Simulation summary

BaIrGa2 (R-3m), (11-20) surface, 6.4 Å film
functional: hybrid DFT (HSE06)
theoretical electronic band gap: 0.00 eV

HfZrTi2N4 (110) (P4mm), 11.0 Å thick layer
functional: hybrid DFT (HSE06)
theoretical electronic band gap: 0.00 eV

CaPt4Ge2 (P42/mnm), (001) surface, 9.8 Å film
functional: DFT-PBEsol
theoretical electronic band gap: 0.00 eV

MnPtCu2 (I4/mmm), (100) surface, 7.4 Å film
functional: hybrid DFT (HSE06)
theoretical electronic band gap: 0.00 eV

CsCo2S2 (101) (I4/mmm), 10.7 Å thick layer
functional: PBEsol+DMFT
theoretical electronic band gap: 0.00 eV

Cu6Zn5Al (010) (Cmmm), 12.6 Å thick layer
functional: hybrid DFT (HSE06)
theoretical electronic band gap: 0.00 eV

Cd4ZnO5 (11-20) (R3m), 7.0 Å thick layer
functional: DFT (r2SCAN)
theoretical electronic band gap: 0.96 eV
experimental value: Cd0.8Zn0.2O (alloy, Fm-3m): optical gap 2.52 eV (film, Optical gap)

BaTeS3 (Pnma)
functional: HSEsol
theoretical electronic band gap: 2.52 eV

Na2ZnCl2Br2 (Cmmm)
functional: hybrid DFT (HSE06)
theoretical electronic band gap: 4.64 eV

Al6PAs5 (R3)
functional: hybrid DFT (HSE06)
theoretical electronic band gap: 2.45 eV

Ir3Rh5Sn4 (Pm)
functional: HSEsol+SOC
theoretical electronic band gap: 0.00 eV

Ir4As4TeSe3 (R3)
functional: SCAN0
theoretical electronic band gap: 2.68 eV

InAlAsSb (110) (Pmn21), 11.2 Å thick layer
functional: DFT (r2SCAN)
theoretical electronic band gap: 1.34 eV

Ta2WC3 (I4/mmm)
functional: hybrid DFT (HSE06)
theoretical electronic band gap: 0.00 eV

RbK2OsO4 (100) (I-4m2), 15.8 Å thick layer
functional: hybrid DFT (HSE06)
theoretical electronic band gap: 0.83 eV

InGa2Al2Sb5 (010) (Cm), 6.6 Å thick layer
functional: DFT (r2SCAN)
theoretical electronic band gap: 0.32 eV

WMoS3Se (Pmc21), nanosheet, 3 ML
functional: DFT (LDA)
theoretical electronic band gap: 0.88 eV

CaZr4Zn5 (P4/mmm)
functional: HSEsol
theoretical electronic band gap: 0.00 eV

Ga4BAs3Sb2 (11-20) (R3m), 4.0 Å thick layer
functional: hybrid DFT (HSE06)
theoretical electronic band gap: 1.96 eV

Mg3Pd, (11-20) film, about 12 Å thick
functional: HISS
theoretical electronic band gap: 0.00 eV

CuAuSn (100) (I4/mmm), 4.1 Å thick layer
functional: DFT-PBEsol
theoretical electronic band gap: 0.00 eV

TlGeSbBr6 (11-20) (P312), 3.6 Å thick layer
functional: HISS
remark: doubtful: the cells may differ in a second way, such as a distortion that only some of them made, so their differences needn't come from the stated change
theoretical electronic band gap: 3.29 eV

Ta2Nb7 (C2/m)
functional: hybrid DFT (HSE06)
theoretical electronic band gap: 0.00 eV

Ir3Rh (I4/mmm), (100) surface, 9.5 Å film
functional: hybrid DFT (HSE06)
theoretical electronic band gap: 0.00 eV